NbRuSi (space group P-62m)
functional: r2SCAN
volume per atom: 15 Å³/atom

orthorhombic tungsten monoboride, -0.8% uniaxial strain along [010]
functional: HISS+SOC
volume per atom: 10 Å³/atom
observed: unstrained WB (I41/amd): volume 10.27 Å³/atom (diffraction)

Nb4TiC3 (space group P63/mmc), at 4 GPa
functional: PET-MAD-S 1.6 (machine-learned potential)
volume per atom: 13 Å³/atom

Rb2HCl (space group P4/mmm)
functional: OFR2
volume per atom: 32 Å³/atom

Zr2Ti2Zn (space group Cmmm)
functional: r2SCAN
volume per atom: 19 Å³/atom

Hf2GaAl3 (space group R-3m)
functional: AM05
volume per atom: 17 Å³/atom

Ta2NbW2Al4 (space group C2/m)
functional: PBEsol
volume per atom: 16 Å³/atom

C6H5NO3 (space group P21/m)
functional: rVV10
volume per atom: 10 Å³/atom
observed: volume 9.91 Å³/atom (125 K, diffraction)

indium sulfide (In2S3) (space group R-3c), +1.5% uniaxial strain along [0001]
functional: PBEsol
volume per atom: 22 Å³/atom
observed: unstrained In2S3 (R-3c): volume 21.83 Å³/atom (diffraction)

Ag7Ni2 (space group Fmmm)
functional: SOGGA11
volume per atom: 17 Å³/atom

LiCdInSe3 (space group Cm), +2% biaxial strain in the (010) plane
functional: r2SCAN
volume per atom: 28 Å³/atom

ZrAgGe2 (space group P4/nmm)
functional: PET-OMat-S (machine-learned potential)
volume per atom: 18 Å³/atom

Ni3Pb4 (space group C2/m)
functional: r2SCAN
volume per atom: 20 Å³/atom

Nb6Mn7 (space group R-3m)
functional: HSE06
volume per atom: 14 Å³/atom

HfZrPt2AlBi (space group I-4), -2% uniaxial strain along [001]
functional: PET-OMAD-S+D3(BJ) (machine-learned potential)
volume per atom: 20 Å³/atom

TiRh4Zn2Ge (space group P4/mmm), P4/mmm order with 100% unlike pairs
functional: PBEsol
volume per atom: 13 Å³/atom

C6H4F8N2O6 (space group P-1)
functional: r²SCAN+rVV10
volume per atom: 10 Å³/atom
observed: volume 11.69 Å³/atom (293 K, diffraction)

NbAlCo (space group P63/mmc)
functional: r²SCAN+rVV10
volume per atom: 14 Å³/atom

C2H8CdI2N4Te2 (space group P21/c)
functional: r²SCAN+D3(BJ)
volume per atom: 18 Å³/atom

TaCrIrNi (space group Pmmm)
functional: PBEsol
volume per atom: 13 Å³/atom

chalcopyrite cadmium tin arsenide
functional: HSE06
volume per atom: 28 Å³/atom

Mg3YTe4 (space group Cmmm)
functional: rMS-RPBEl
volume per atom: 28 Å³/atom

TiRuP2O8 (space group Amm2)
functional: PBEsol
volume per atom: 15 Å³/atom

trinickel silicide (Ni3Si) (space group Fm-3m)
functional: r²SCAN+rVV10
volume per atom: 10 Å³/atom

ordered Ba0.5Sr0.5Zn (space group R3m)
functional: r2SCAN
volume per atom: 37 Å³/atom

CsMg2Hg2As3 (space group Pmmm)
functional: r2SCAN
volume per atom: 27 Å³/atom

Mg8Pt4Pd2ZnAu (space group P2/m)
functional: BEEF-vdW
volume per atom: 17 Å³/atom

Cu2CoCrO4 (space group P-3m1), spins parallel
functional: PBEsol
volume per atom: 10 Å³/atom

Hg2Zn3SSe4 (space group R3m)
functional: Stillinger-Weber (force field)
volume per atom: 24 Å³/atom

Pd5CuSn4 (space group P4/mmm)
functional: PET-OMat-S (machine-learned potential)
volume per atom: 18 Å³/atom

V3Co (space group Pm-3n), +2% biaxial strain in the (110) plane
functional: r2SCAN
volume per atom: 13 Å³/atom

Ruddlesden–Popper Sr4Ti3O10, at 12 GPa
functional: r2SCAN
volume per atom: 12 Å³/atom